Sr3NiPtO6 (R-3c): calculated and measured properties

Lattice constant a: measured: 9.583 Å (K4CdCl6-derived rhombohedral, ceramic, hexagonal setting, x-ray diffraction) | calculated: r2SCAN meta-GGA 9.58 Å; DFT (PBEsol) 9.478 Å
Lattice constant c: measured: 11.2 Å (K4CdCl6-type, hexagonal setting, 300 K, powder X-ray diffraction) | calculated: DFT (PBEsol) 11.21 Å; r2SCAN meta-GGA 11.2 Å